Calculated properties

1. InAlSSe in Pm: rVV10 lowest optical phonon at the zone centre (negative if imaginary) 47.75 cm⁻¹
2. orthorhombic ordered In0.75Al0.25P0.5As0.5 in Cmm2, no. 35: rev-vdW-DF2 (remark: doubtful: it includes the strain energy of another functional's geometry) formation energy -0.3 eV/atom
3. monoclinic ordered Sr0.5Ca0.5Se2 in C2, no. 5: PET-OMat-S (machine-learned potential) energy of mixing from SrSe2 and CaSe2 in the C2/c structure 2.739 meV/atom
4. hexagonal Hf-Zn compound Hf5Zn in P-62m, no. 189: PET-OMAD-S (machine-learned potential) bulk modulus 98 GPa
5. cubic Pd-Li-Sn compound Pd2LiSn in Fm-3m, no. 225: r2SCAN+rVV10 volume 15 Å³/atom; vs measured: volume 15.36 Å³/atom (diffraction)
6. cubic BaRaCaTeO6 in F-43m, no. 216: DFT-PBEsol formation energy -2.5 eV/atom
7. tetragonal Zn2PBr in I-42d, no. 122: DFT-PBEsol volume 23 Å³/atom
8. orthorhombic KCN in Pmmn, no. 59, +2.25% shear strain between [001] and [100]: SCAN0 calculated smallest direct gap 8.200 eV
9. orthorhombic Sr3SiO in Imma, no. 74: DFT-PBEsol (remark: without LO-TO splitting) highest zone-center phonon frequency 350 cm-1
10. monoclinic cesium rubidium iridium sulfide Cs2RbIr3S6 in Cm, no. 8: PET-MAD-S 1.6 (machine-learned potential) transverse speed of sound in a polycrystal 2.361 km/s, elastic Debye temperature 278.5 K
11. rhombohedral Ir4SbAs3Se4 in R3, no. 146: DFT-r2SCAN hole mass (harmonic mean over directions) 0.455 m_e, highest zone-centre vibration of the computed cell 270.4 cm⁻¹, energy of mixing from IrSbSe and IrAsSe in the P213 structure 23.96 meV/atom
12. rhombohedral CdGa4P4Se in R3m, no. 160: DFT-PBEsol volume 21 Å³/atom